D022 NbPd3
functional: TPSS
cell volume per atom: 15.3 Å3/atom
experiment: volume 14.90 Å³/atom (diffraction)

tetragonal Nb2Ga in I4/mmm
functional: HISS
cell volume per atom: 16.9 Å3/atom

rhombohedral CaP2GeO6 in R-3
functional: hybrid DFT (HSE06)
remark: doubtful: the cell's symmetry or starting geometry may have kept it from a lower structure
cell volume per atom: 14.0 Å3/atom

trigonal TiZr3S4Se4 in P3m1, ε_[1-100] = +1%, uniaxial
functional: MACE-MPA-0+D3(BJ) (machine-learned potential)
cell volume per atom: 22.8 Å3/atom